DFT results

Task: estimate the HSE06 result for Bi4SiSe7 (space group P-3m1).
Answer: calculated least direct gap 0.85 eV and calculated band gap with spin-orbit coupling 0.26 eV

Q: What does r2SCAN+rVV10 give for 3R-tantalum diselenide?
A: The calculated least direct gap is 0.29 eV.

Q: What does HSE06 give for Ba2VN3 (space group Cmce)?
A: The calculated least direct gap is 2.40 eV.

Task: estimate the r²SCAN result for copper(I) aluminate (space group R-3m) (non-spin-polarized).
Answer: calculated least direct gap 1.42 eV

Task: estimate the HSE06 result for MnSn2O6 (space group P42/mnm).
Answer: calculated least direct gap 2.98 eV

Q: What does HSE06 give for chromium(III) bromide (space group C2/m)?
A: The calculated least direct gap is 3.04 eV.
In the lab, CrBr3 (R-3) shows an optical gap of 1.68 eV (4.2 K, optical absorption).

Q: What does HSE06 give for SrSn2P2 (space group R-3m)?
A: The calculated least direct gap is 0.23 eV.

Q: What does HSE06 give for Pb3V2O8 (space group P21/c)?
A: The calculated least direct gap is 4.19 eV.

Task: estimate the HSE06 result for Cu2CdGeSe3S (space group Cm).
Answer: calculated least direct gap 1.02 eV and calculated band gap with spin-orbit coupling 0.97 eV

Task: estimate the HSE06 result for Li2BaSnTe4 (space group I-42m).
Answer: calculated least direct gap 1.26 eV and calculated band gap with spin-orbit coupling 1.25 eV

Task: estimate the HSE06 result for Cu2InBSe4 (space group I-4).
Answer: calculated least direct gap 1.77 eV, calculated band gap with spin-orbit coupling 1.68 eV, density 5.67 g/cm³ and energy above competing phases 24 meV/atom

Q: What does HSE06 give for HfVO4 (space group P2/c)?
A: The calculated least direct gap is 2.93 eV, the density is 7.95 g/cm³ and the energy above competing phases is 22 meV/atom.

Q: What does r²SCAN give for monoclinic rubidium tantalate?
A: The calculated least direct gap is 4.20 eV.

Q: What does HSE06 give for TmGaS3 (space group Ama2) (remark: 4f levels left out)?
A: The calculated least direct gap is 2.94 eV.

Task: estimate the HSE06 result for CuGaTeS (space group Cc).
Answer: calculated least direct gap 1.63 eV and calculated band gap with spin-orbit coupling 1.55 eV

Task: estimate the HSE06 result for BaSrPb2O6 (space group Pmc2_1).
Answer: calculated least direct gap 1.09 eV and calculated band gap with spin-orbit coupling 1.07 eV

Q: What does HSE06 give for ZrNBr (space group R-3m)?
A: The calculated least direct gap is 3.06 eV and the calculated band gap with spin-orbit coupling is 2.33 eV.

Task: estimate the HSE06 result for Cd2SiCAs4 (space group I-4).
Answer: calculated least direct gap 1.13 eV

Q: What does HSE06 give for luzonite-type In3GaAs4 (space group P-43m)?
A: The calculated least direct gap is 0.50 eV, the density is 5.49 g/cm³ and the energy above competing phases is 14 meV/atom.
As measured, In0.75Ga0.25As (alloy, F-43m) has a band gap of 0.57 eV (12 K, band-to-band photoluminescence peak).

Task: estimate the HSE06 result for Mg2Cd2Te3Se (space group C2).
Answer: calculated least direct gap 2.31 eV and calculated band gap with spin-orbit coupling 2.07 eV

Q: What does HSE06 give for LN-type zinc metastannate?
A: The calculated least direct gap is 3.20 eV, the calculated band gap with spin-orbit coupling is 3.19 eV, the density is 6.87 g/cm³ and the energy above competing phases is 42 meV/atom.
Measurements on it find a band gap of 3.4 eV.

Q: What does HSE06 give for chalcopyrite MgSiSb2?
A: The calculated least direct gap is 1.49 eV, the calculated band gap with spin-orbit coupling is 1.33 eV, the density is 4.08 g/cm³ and the energy above competing phases is 91 meV/atom.

Q: What does HSE06 give for Cs4U3Mo3O20 (space group P1)?
A: The calculated least direct gap is 4.24 eV, the calculated band gap with spin-orbit coupling is 3.76 eV, the density is 5.21 g/cm³ and the energy above competing phases is -4 meV/atom.

Task: estimate the HSE06 result for Mg3NiO4 (space group Pm-3m).
Answer: calculated least direct gap 5.49 eV, density 4.42 g/cm³ and energy above competing phases -5 meV/atom